Computed values

| crystal | symmetry | case | method | remark | calculated energy gap [eV] | experiment |
|---|---|---|---|---|---|---|
| monoclinic hafnium oxide | - | - | HSE06@PBE | - | 5.89 | band gap 5.8 eV (monoclinic) |
| hexagonal diamond (carbon) | - | (0001) facet, 6.2 Å thick hydrogen-passivated film | DFT-PBEsol | - | 2.62 | bulk C (diamond, Fd-3m): band gap 5.5 eV (bulk) |
| orthorhombic SnGeSe$_2$ | Pmc2$_1$, no. 26 | sheet, 3 layers thick | HSE06@PBE | - | 0.84 | - |
| Zr$_8$S$_8$Te$_5$Se$_3$ | - | sheet | hybrid DFT (HSE06) | doubtful: the step to a band edge, which was taken from another method's bands, may not hold here | 0.00 | - |
| monoclinic In2GaAlAs4 | Cm, no. 8 | - | DFT (r2SCAN) | - | 0.74 | - |
| cubic holmium monosulfide (110) surface | Fm$\bar{3}$m, no. 225 | 3.9-Å-thick slab | DFT-PBEsol | - | 0.00 | - |
| Cd2Hg8S8TeSe | Pm | - | TASK | - | 0.00 | - |
| monoclinic Ge$_2$SSe | P2$_1$/m, no. 11 | - | rev-vdW-DF2 | - | 0.92 | Ge2SSe (alloy, Pnma): band gap 1.28 eV (optical absorption) |
| monoclinic VNbO$_5$ (010) surface | Cm, no. 8 | 7.4-Å-thick slab | HSE03 | - | 3.11 | - |
| rhombohedral ZnSnSe$_2$ | R3m, no. 160 | sheet, 2 layers thick | DFT (LDA) | - | 0.54 | - |
| SnGeSeTe | Cm | - | hybrid DFT (HSE06) | doubtful: the gap is so narrow that the bands may be crossed or inverted | 0.14 | - |
| skippenite (Bi2Se2Te) | R-3m | sheet, 2 layers | HSE06@PBE | - | 1.30 | bulk Bi2Se2Te (alloy, R-3m): band gap 0.25 eV (ARPES at 10-80 K) |
| tetragonal Pb$_4$AuRh (100) surface | I422, no. 97 | 13.9-Å-thick slab | DFT (LDA) | - | 0.00 | - |
| tetragonal GaInHgTe$_4$ | I$\bar{4}$, no. 82 | - | DFT-PBEsol | - | 0.41 | - |
| monoclinic Sb4SSeTe4 | Pm, no. 6 | - | HSE06@PBE | - | 0.55 | - |
| trigonal SiGe | P3m1, no. 156 | - | rev-vdW-DF2 | - | 0.68 | Si0.5Ge0.5 (alloy, amorphous): optical gap 1.45 eV (film, hydrogenated a-Si,Ge:H, about 50 at.% Ge, glow discharge, Tauc plot) |